{"formula": "Ca₈MgPt₂", "sg": "#12", "xc": "r2SCAN", "energy width ΔE of the hyperbolic window [eV]": 0.00, "mean imaginary part of the interband dielectric function from 800 to 2500 nm": 35}
{"formula": "A15 Nb3Sn", "sg": "Pm-3n", "xc": "r2SCAN", "fractional change in magnetic moment per fractional change in volume": -1.26, "K [GPa]": 170, "experiment": "bulk modulus = 160 GPa (300 K)"}
{"formula": "Ba₂SrIr", "sg": "#63", "xc": "r²SCAN+rVV10", "ρ × λ (worst axis) [×10⁻¹⁶ Ω m²]": 64.1, "spin polarization of the current [%]": 5}
{"formula": "Sc6As2Te3S", "sg": "C2/m", "xc": "HSE06", "calculated bandgap energy [eV]": 0.00}
{"formula": "Pt2GaSi", "sg": "Pmmn", "xc": "r2SCAN", "spectral reflectance R(λ) at 450 nm [%]": 52, "spectral reflectance R(λ) at 550 nm [%]": 56, "spectral reflectance R(λ) at 633 nm [%]": 53, "spectral reflectance R(λ) at 650 nm [%]": 52}
{"formula": "Ni₂RhBi₄", "sg": "#12", "xc": "r2SCAN", "lightness in the CIE L*a*b* color space": 80, "a* value": 1, "yellowness (b*)": 2, "chroma (C*ab)": 2}
{"formula": "La₈CoNi₂Ir", "sg": "#10", "xc": "r2SCAN", "density of states at the Fermi level with spin-orbit coupling [per eV per atom]": 0.72, "cohesive energy with SOC [eV per atom]": 4.48}
{"formula": "Ca2NAt", "sg": "P63/mmc", "xc": "r²SCAN shifted to the HSE06 gap", "calculated E_onset − Eg [eV]": 0.15, "photon energy at which the direct absorption coefficient reaches 10 μm⁻¹ [eV]": 3.32, "α at 589 nm (direct transitions only) [per μm]": 0.00, "limiting efficiency of a 0.5-micrometre-thick solar cell based on the direct absorption spectrum [%]": 8.6}